With DFT-PBEsol, we obtain for CsVAs2 (Fd-3m) a volume of 35.6 Å3/atom.
With optPBE-vdW, we obtain for CaAuF5 (P-1) a calculated bandgap of 2.06 eV.
With DFT (r2SCAN), we obtain for CsAg2RhF6 (R-3) a calculated Eg (direct) of 2.381 eV.
With PET-MAD-S 1.6 (machine-learned potential), we obtain for PdGa2 (I4/mcm) a bulk modulus K of 103 GPa.
Calculations on InBiTa2O8 (P-1) (-0.8% (001) biaxial strain) with DFT-PBEsol yield a strain energy per atom of 1.235 meV/atom and a half-trace of the in-plane stress tensor (compression negative) of -1.954 GPa.
Calculations on B2SiGe3P2 (C2) with DFT (LDA) yield a calculated bandgap of 0.36 eV.
Calculations on MgHgTe2 (I-42d) (at 2 GPa) with hybrid DFT (HSE06) yield a calculated bandgap of 1.76 eV.
With DFT (LDA), we obtain for CuScSi2O6 (R32) a calculated Eg (direct) of 1.333 eV.
Calculations on zircon-type lutetium(III) phosphate with DFT (LDA) yield a volume of 11.1 Å3/atom. Experiment gives it a volume of 11.44 Å³/atom (298 K, diffraction).
With AM05, we obtain for SrTiF6 (R-3) an average high-frequency dielectric constant of 2.058, an isotropically averaged refractive index n(λ → ∞) of 1.435 and an optical birefringence (extraordinary minus ordinary) of 0.000.
With hybrid DFT (HSE06), we obtain for V4Au (I4/m) (on the lattice of Ta4Au) (remark: without LO-TO splitting) a maximum zone-center phonon frequency (no LO-TO splitting) of 211 1/cm.
Calculations on SnGe (F-43m) (under an applied pressure of 1 GPa) with DFT-PBEsol yield a calculated bandgap of 0.00 eV.
With hybrid DFT (HSE06), we obtain for Zn4SSeTe2 (R3m) a calculated Eg (direct) of 1.340 eV.
Calculations on Rb2CdF2Cl2 (I4/mmm) with PET-MAD-S 1.6+D3(BJ) (machine-learned potential) yield a bulk modulus K of 32 GPa.
Calculations on LiRuF6 (R-3) with DFT (r2SCAN) (remark: without LO-TO splitting) yield a maximum zone-center phonon frequency (no LO-TO splitting) of 663 1/cm.
With evGW@r²SCAN, we obtain for Na2TlPO4 (Imm2) a calculated bandgap of 6.09 eV.
With PET-OMat-S (machine-learned potential), we obtain for Ti2Pd2Au2InAl (P-4m2) (remark: without LO-TO splitting) a maximum zone-center phonon frequency (no LO-TO splitting) of 255 1/cm.
Calculations on half-Heusler titanium cobalt antimonide (-1% strain applied along the [110] axis) with sX-LDA yield a calculated bandgap of 0.51 eV.
Calculations on AlZr (P4/nmm) (in the MgZr lattice) with LAK (remark: doubtful: it relaxed to a cell whose proportions differ from the given one's by over 8%) yield a calculated bandgap of 0.00 eV. In the lab, unstrained AlZr (Cmcm) shows a band gap of 0 eV (metallic, no gap).
With DFT (r2SCAN), we obtain for Ta3Cu (Pm-3n) a bulk modulus K of 198 GPa.
Calculations on MnAu2 (I4/mmm) (in the TiAu2 lattice) with DFT (LDA) yield a net spin moment of 1.28 Bohr magnetons per atom. As measured, unstrained MnAu2 (tetragonal, I4/mmm) has a saturation moment per atom of 1.16 μB (in a saturating field, field-induced ferromagnetic state, extrapolated to infinite field and 0 K, magnetization).
Calculations on TaPd2Ni (P4/mmm) ((001) in-plane biaxial strain of -3.6%, no out-of-plane cell relaxation) with DFT-PBEsol (remark: without LO-TO splitting) yield a maximum zone-center phonon frequency (no LO-TO splitting) of 275 1/cm.
Calculations on LiTi2As3 (P-4m2) with DFT (r2SCAN) yield an average DOS within approximately ±0.2 eV of the Fermi level of 0.375 states/eV per atom.
With HSE06+D3, we obtain for Cl3F (Cmc2_1) (under an applied pressure of 8 GPa) an a of 5.795 Å, a lattice constant b of 7.420 Å, a cell parameter along the c axis of 6.693 Å, a mass density of 2.893 g/cm³, a nearest-neighbor distance averaged over all atoms of 1.833 Å and a minimum first-shell distance around Cl of 1.700 Å.